InTi2 (Cmcm, No. 63), biaxially strained by -2.25% in the (001) plane; HSE06 hybrid DFT; cell volume per atom 17.6 Å³ per atom
Y2Pd2PBiO2 (P4mm); DFT (PBEsol); cell volume per atom 18.1 Å³ per atom
HfO2 (P42/nmc, No. 137), biaxially strained by -1.2% in the (100) plane; rev-vdW-DF2; cell volume per atom 10.8 Å³ per atom [measured: unstrained HfO2 (P21/c): volume = 11.53 Å³/atom (diffraction)]
HfN3Sc2 (Immm, No. 71); r2SCAN meta-GGA; cell volume per atom 11.4 Å³ per atom